DFT results

Calculations on Gd2Ge2O7 [P-1] with hybrid DFT (HSE06) yield a computed smallest direct gap of 5.44 eV.
Calculations on the yttrium scandium iridium oxide YScIrO6 [P-31c] with hybrid DFT (HSE06) yield a computed smallest direct gap of 1.79 eV.
Calculations on CuC10N4H4S4Cl2 [P-1] with hybrid DFT (HSE06) yield a computed smallest direct gap of 1.45 eV.
Calculations on the rubidium potassium plutonium fluoride Rb2KPuF6 [P21/c] with hybrid DFT (HSE06) yield a computed smallest direct gap of 3.63 eV.
With hybrid DFT (HSE06), we obtain for Ba2LaF7 [Cm] a computed smallest direct gap of 8.26 eV and a computed SOC-corrected band gap of 8.17 eV.
With r2SCAN+U, we obtain for CoP3O9 [Pccn] a computed smallest direct gap of 1.91 eV.
Calculations on the zinc gold oxide ZnAuO2 [P-1] with DFT (r2SCAN) yield a computed smallest direct gap of 1.28 eV and a computed SOC-corrected band gap of 0.85 eV.
With hybrid DFT (HSE06), we obtain for the cobalt platinum fluoride CoPtF6 [P-31c] a computed smallest direct gap of 3.42 eV and a computed SOC-corrected band gap of 3.30 eV.
Calculations on C14H11N3S [C2] with hybrid DFT (HSE06) yield a computed smallest direct gap of 3.42 eV and a computed SOC-corrected band gap of 3.34 eV.
With hybrid DFT (HSE06), we obtain for the rubidium neptunium chloride RbNpCl4 [C2/c] a computed smallest direct gap of 1.53 eV.
Calculations on the hafnium tin sulfide HfSnS4 [C2/m] with hybrid DFT (HSE06) yield a computed smallest direct gap of 1.54 eV, a computed SOC-corrected band gap of 0.88 eV and a computed lowest direct energy gap with spin–orbit effects of 1.52 eV.
Calculations on the tin niobium oxide Sn2Nb2O7 [C2/m] with hybrid DFT (HSE06) yield a computed smallest direct gap of 2.75 eV, a computed SOC-corrected band gap of 2.52 eV and a computed lowest direct energy gap with spin–orbit effects of 2.73 eV. As measured, Sn2Nb2O7 (pyrochlore, cubic, Fd-3m) has a band gap of 2.22 eV (powder, UV-vis diffuse reflectance).
Calculations on the cadmium platinum bromide Cd2PtBr8 [C2/m] with hybrid DFT (HSE06) yield a computed smallest direct gap of 2.49 eV, a computed SOC-corrected band gap of 2.25 eV and a computed lowest direct energy gap with spin–orbit effects of 2.37 eV.
With DFT (r2SCAN), we obtain for TlSO3Cl [R-3m] a computed smallest direct gap of 4.34 eV and a computed SOC-corrected band gap of 4.16 eV.
With GW (G0W0 from HSE06), we obtain for the Ba-Ca-Zn-Bi compound BaCaZnBi2 [Cmc21] a computed smallest direct gap of 0.61 eV, a QP renormalization factor Z_VBM of 0.76 and a quasiparticle weight at the conduction band minimum of 0.76.
Calculations on Li2TlVSe4 [I-42m] with hybrid DFT (HSE06) yield a computed smallest direct gap of 1.45 eV, a computed SOC-corrected band gap of 1.42 eV and a computed lowest direct energy gap with spin–orbit effects of 1.42 eV.
Calculations on the lithium magnesium gallium fluoride LiMgGaF6 [P42nm] with hybrid DFT (HSE06) yield a computed smallest direct gap of 8.76 eV and a computed SOC-corrected band gap of 8.76 eV.
Calculations on Sr2GdCu2NbO8 [I4/mcm] with r2SCAN+U yield a computed smallest direct gap of 1.71 eV.
With hybrid DFT (HSE06), we obtain for the potassium silver neptunium chloride KAg2NpCl8 [P-1] a computed smallest direct gap of 0.31 eV.
With hybrid DFT (HSE06), we obtain for Ba4Mg(CN2)4F2 [P21/c] a computed smallest direct gap of 4.98 eV and a computed SOC-corrected band gap of 4.96 eV.
Calculations on the barium praseodymium cobalt sulfide BaPr2CoS5 [I4/mcm] with hybrid DFT (HSE06) (remark: 4f levels left out) yield a computed smallest direct gap of 2.29 eV.
With hybrid DFT (HSE06), we obtain for C18H16 [C2/c] a computed smallest direct gap of 3.29 eV and a computed SOC-corrected band gap of 2.96 eV.
Calculations on the potassium silver calcium bromide K2AgCaBr5 [Cmc21] with hybrid DFT (HSE06) yield a computed smallest direct gap of 4.08 eV and a computed SOC-corrected band gap of 4.06 eV.
Calculations on the gallium aluminum antimonide Ga2AlSb3 [I-4m2] with r2SCAN+rVV10 yield a computed smallest direct gap of 0.84 eV and a computed SOC-corrected band gap of 0.63 eV.